formula; symmetry; system; measured; method; remark; result
Ni2PdCo; R3m; +1.2% biaxial strain in the (0001) plane; -; r2SCAN; -; "DOS near EF (about ±0.2 eV) 1.051 states/eV per atom; Fermi velocity averaged over the Fermi surface 3.207 10⁵ m/s; spin polarization near the Fermi level -70.04 %; largest local magnetic moment (spin contribution) 2.067 μ_B; strain energy per atom 4.307 meV/atom; average in-plane normal stress (+ tensile, − compressive) 4.550 GPa"
Ba3As6N8O6; P-3; -; -; SevenNet-0 (machine-learned potential); -; "C44 23.80 GPa; highest phonon frequency at q = 0 for the cell used in the calculation 870.0 1/cm; VRH Poisson's ratio 0.296; vL (polycrystal) 4.336 km/s; vt (polycrystal) 2.334 km/s; Debye temperature ΘD from the average sound velocity 309.7 K"
In4P2AsSb; I-4; -; -; PBEsol; -; "modulus of rigidity (Hill average) 27.01 GPa; aggregate Young's modulus Y (VRH) 69.89 GPa; C11 80.61 GPa; C12 44.40 GPa; C13 44.86 GPa; C33 79.41 GPa"
NiAu3; P4/mmm; -3% biaxial strain in the (001) plane; -; r2SCAN+rVV10; -; cell volume per atom 15.4 Å^3/atom
CuPtHf4; P4/mmm; -; -; SevenNet-0 (machine-learned potential); -; "modulus of rigidity (Hill average) 25.50 GPa; aggregate Young's modulus Y (VRH) 72.03 GPa; C11 169.6 GPa; C12 125.8 GPa; C13 120.0 GPa; C33 163.5 GPa"
CuAgC2; C2/m; on the lattice of AgCuO2; -; PBEsol; -; "DOS near EF (about ±0.2 eV) 0.251 states/eV per atom; Fermi velocity averaged over the Fermi surface 3.759 10⁵ m/s; direction-averaged Drude plasma frequency 3.270 eV; orientationally averaged ρλ figure of merit 22.56 10⁻¹⁶ Ω m²"
Al4GeO8; C2/m; -; -; r2SCAN+D3(BJ); -; direction-averaged hole mass mh (harmonic mean) 4.438 m₀
Ga5In2As6Sb; R3m; -; -; PBEsol; without LO-TO splitting; maximum zone-center phonon frequency (no LO-TO splitting) 259 1/cm
Ga3Zr5HfO3; Cm; -; -; PBEsol; -; "DOS near EF (about ±0.4 eV) 0.596 states/eV per atom; modulus of rigidity (Hill average) 51.33 GPa; aggregate Young's modulus Y (VRH) 138.4 GPa; highest phonon frequency at q = 0 for the cell used in the calculation 460.3 1/cm; mixing enthalpy with respect to R3m Hf2GaO and R3m Zr2GaO -2.206 meV/atom; VRH Poisson's ratio 0.348"
Ga4Al2As3Sb3; P3m1; -; -; HSE12; -; computed bandgap energy 0.77 eV
PbSi3C3Sn; Pm; -; -; r2SCAN; doubtful: two programs disagree under PBEsol; "lattice parameter c 6.459 Å; β (conventional cell) 90.69 °; mean distance between the lead site and the 4 closest atoms 2.677 Å"
sphalerite-type cadmium telluride; -; at 3 GPa; CdTe (F-43m) at ambient pressure: volume 34.01 Å³/atom (diffraction); r2SCAN; -; cell volume per atom 33.1 Å^3/atom